Crystal & Space group & Case & lab value & Theory & Remark & Result \\
\hline
ZrNb3N4 & I4/mmm & - & - & LDA & - & density of electronic states g(E) within roughly 0.2 eV on either side of the Fermi level 0.468 states/eV per atom \\
CsRb2Ir3S6 & Cm & biaxial ε∥ = -1%, (001) plane & - & PET-MAD-S 1.6+D3(BJ) (machine-learned potential) & - & total energy per atom referenced to zero strain 2.142 meV atom⁻¹; average of the two in-plane principal stresses (tension taken as positive) -1.647 GPa \\
LuInSe2 & R3m & biaxial ε∥ = -1%, (0001) plane & - & r²SCAN & - & softest optical mode frequency at q = 0 (negative if unstable) 38.19 cm-1 \\
SrMgAu2Sn & I-4m2 & - & - & HSE & - & elastic constant C33 88.99 GPa; elastic constant C44 22.83 GPa; νH 0.348; isotropic aggregate VP 3.272 km s⁻¹; polycrystalline shear wave velocity 1.579 km s⁻¹; Debye temperature ΘD from the average sound velocity 182.0 K \\
fluorite CaF2 & - & applied [001]–[110] shear of +3.38% & unstrained CaF2 (fluorite, Fm-3m): band gap = 12.0 eV & HSEsol & - & calculated energy gap 9.30 eV \\
Ag2CuAl3 & Pm & - & - & HSE & - & softest optical mode frequency at q = 0 (negative if unstable) 82.78 cm-1 \\
ordered Si0.5Ge0.5O2 & P1 & biaxial ε∥ = +0.5%, (100) plane & - & MACE-MPA-0 (machine-learned potential) & - & volume per atom 14.1 Å³ per atom \\
chalcopyrite MgSiP2 & - & applied [100]–[001] shear of +1.5% & unstrained MgSiP2 (I-42d): electronic permittivity = 7.622 (single crystal, along c, ellipsometry) & r²SCAN & - & softest optical mode frequency at q = 0 (negative if unstable) 132.5 cm-1; mean electronic dielectric constant ε∞ 7.719; polarization-averaged long-wavelength refractive index 2.778 \\
ordered AgBr0.5Cl0.5 & Cmmm & - & - & GGA-PBEsol & - & ρ_calc 4.837 g/cm³; mean nearest-neighbor separation 2.564 angstrom; lattice parameter a 9.897 angstrom; lattice parameter b 10.58 angstrom; c-axis lattice parameter 4.344 angstrom; avg. NN distance at the Ag site (4 neighbors) 2.611 angstrom \\
BaMgO2 & P4/nmm & - & - & r²SCAN & - & electron effective mass m* 0.52 mₑ \\
CdZnSSe & R3m & lattice fixed to that of HgZnSSe & - & r²SCAN & - & mean nearest-neighbor separation 2.423 angstrom; avg. NN distance at the Cd site (4 neighbors) 2.568 angstrom \\
FePd2Cu & Fmmm & - & - & optB86b-vdW & - & calculated energy gap 0.00 eV \\
Ge5C3 & I-42m & - & - & GGA-PBEsol & - & volume per atom 14.2 Å³ per atom \\
cubic GeTe & Fm-3m & - & - & rVV10 & - & highest Γ-point phonon frequency of the simulation cell 77.40 cm-1 \\
Cd4Hg2Se2TeS3 & C2 & pressurized to 4 GPa & - & HSE & - & volume per atom 26.5 Å³ per atom \\
KSmSe2 & R-3m & - & - & PBEsol+SOC & - & total magnetic moment per atom 1.24 μB per atom \\
BAl2InN3P & Amm2 & - & - & HSE & doubtful: it includes the strain energy of another functional's geometry & mixing energy relative to BAl3N3P and BIn3N3P in the Amm2 structure -20.37 meV atom⁻¹ \\
LuInS2 & R3m & lattice fixed to that of LuInSe2 & - & PET-OMAD-S (machine-learned potential) & without LO-TO splitting & top zone-centre optical mode 244 cm-1 \\
MoPAs & Cmc21 & -2.25% biaxial strain in the (001) plane & - & r²SCAN & without LO-TO splitting & top zone-centre optical mode 456 cm-1 \\
alpha-PbO & P4/nmm & -0.8% uniaxial strain along [100] & - & rVV10 & - & softest optical mode frequency at q = 0 (negative if unstable) 81.12 cm-1 \\
rock salt SnTe & - & uniaxial strain ε = +3% along [110] & - & BLYP & - & total energy per atom referenced to zero strain 4.661 meV atom⁻¹; tension-positive uniaxial stress 1.383 GPa \\
B2NP & P-4m2 & - & - & LDA & without LO-TO splitting & top zone-centre optical mode 1004 cm-1 \\
Nb3W2Mo & P2/m & - & - & HSE & - & softest optical mode frequency at q = 0 (negative if unstable) 107.7 cm-1 \\
In5AlP4Sb2 & P3m1 & - & - & LDA & doubtful: it includes the strain energy of another functional's geometry & heat of formation -0.15 eV/atom \\
rock-salt MgSe & Fm-3m & +3.6% uniaxial strain along [001], other dimensions held & - & PET-OMAD-S (machine-learned potential) & - & total energy per atom referenced to zero strain 8.727 meV atom⁻¹; tension-positive uniaxial stress 3.564 GPa \\
MgPtNiAl & F-43m & - & - & PBEsol+DMFT & - & largest paramagnetic-state d-shell local moment at long times 0.108 μ_B; max. instantaneous d moment 0.924 μ_B; quasiparticle mass enhancement 1.220 \\
Cs2SiCl5I & I4mm & - & - & r²SCAN & - & heat of formation -1.68 eV/atom \\
Sn2TeS6 & P-31m & - & - & HSE06+D3(BJ) & - & electron effective mass m* 0.50 mₑ \\
In5AlN6 & P-4m2 & - & - & GGA-PBEsol & - & softest optical mode frequency at q = 0 (negative if unstable) 71.23 cm-1; κl,avg (300 K) 61.00 W/(m K); lattice contribution to the thermal conductivity normal to the c axis at 300 K 69.81 W/(m K); isotropic average of the lattice thermal conductivity tensor at 300 K in the absence of isotopic disorder 61.45 W/(m K) \\
Au2In2SnSb & P-4m2 & - & - & HISS & - & calculated energy gap 0.00 eV \\
ZrTiGe & I4/mmm & - & - & GGA-PBEsol & - & incompressibility 137 GPa \\
VAuGa2 & P4/mmm & - & - & LDA & - & density of electronic states g(E) within roughly 0.2 eV on either side of the Fermi level 0.423 states/eV per atom; ⟨vF⟩ 3.989 10⁵ m/s \\